First-principles data

Q: What does GGA-PBEsol give for Dy2Ge2Sc in P4/mbm, No. 127 (compare: mixture) (remark: 4f levels left out)?
A: The GGA-PBEsol atomic volume is 22.00 A^3/atom and the PBEsol formation enthalpy ΔH_f at 0 K is -0.888 eV/atom.

Task: estimate the GGA-PBEsol result for beta-diboron trioxide in Cmc2_1, No. 36 (compare: structure).
Answer: GGA-PBEsol atomic volume 7.48 A^3/atom and PBEsol formation enthalpy ΔH_f at 0 K -2.456 eV/atom
In the lab, B2O3 (P3121) shows a volume of 9.05 Å³/atom (diffraction). In the lab, B2O3 (hexagonal, P3121) shows a formation enthalpy of -1272 kJ/mol.

Task: estimate the GGA-PBEsol result for GeBO2 in C2 (compare: mixture).
Answer: GGA-PBEsol atomic volume 14.90 A^3/atom and PBEsol formation enthalpy ΔH_f at 0 K -1.734 eV/atom

Q: What does GGA-PBEsol give for As2Co2Pr in I4/mmm, No. 139 (compare: mixture) (remark: 4f levels left out)?
A: The GGA-PBEsol atomic volume is 16.22 A^3/atom and the PBEsol formation enthalpy ΔH_f at 0 K is -0.770 eV/atom.

Task: estimate the GGA-PBEsol result for CoFe2IrScY in Cm, No. 8 (compare: mixture).
Answer: GGA-PBEsol atomic volume 14.92 A^3/atom, PBEsol formation enthalpy ΔH_f at 0 K -0.397 eV/atom and maximum atomic moment m_max at the PBEsol level 1.97 μB

Q: What does GGA-PBEsol give for cubic trilithium antimonide (compare: structure)?
A: The GGA-PBEsol atomic volume is 17.05 A^3/atom and the PBEsol formation enthalpy ΔH_f at 0 K is -0.655 eV/atom.
In experiments on Li3Sb (Fm-3m), the volume is 17.64 Å³/atom (diffraction).

Task: estimate the GGA-PBEsol result for Sr3NiPt5 in P-3m1 (compare: mixture).
Answer: GGA-PBEsol atomic volume 18.87 A^3/atom and PBEsol formation enthalpy ΔH_f at 0 K -0.730 eV/atom

Task: estimate the GGA-PBEsol result for NdTm4OsTe4 in Cm (compare: mixture) (remark: 4f levels left out).
Answer: GGA-PBEsol atomic volume 27.55 A^3/atom and PBEsol formation enthalpy ΔH_f at 0 K -1.043 eV/atom

Task: estimate the GGA-PBEsol result for Cs2KLi2I5 in Pnma (compare: mixture).
Answer: GGA-PBEsol atomic volume 40.13 A^3/atom and PBEsol formation enthalpy ΔH_f at 0 K -1.377 eV/atom

Q: What does GGA-PBEsol give for Ba3S2Te in Pnma, No. 62 (compare: mixture)?
A: The GGA-PBEsol atomic volume is 34.92 A^3/atom and the PBEsol formation enthalpy ΔH_f at 0 K is -1.994 eV/atom.

Q: What does GGA-PBEsol give for spinel trisilicon tetranitride (compare: structure)?
A: The GGA-PBEsol atomic volume is 8.29 A^3/atom and the PBEsol formation enthalpy ΔH_f at 0 K is -1.141 eV/atom.
Experiment gives Si3N4 (Fd-3m) a formation enthalpy of -776 kJ/mol (powder, oxide melt drop solution calorimetry). Experiment gives Si3N4 (P63/m) a volume of 10.39 Å³/atom (150 K, diffraction).

Q: What does GGA-PBEsol give for Cu8Si in Fm-3m (compare: mixture)?
A: The GGA-PBEsol atomic volume is 11.51 A^3/atom and the PBEsol formation enthalpy ΔH_f at 0 K is -0.038 eV/atom.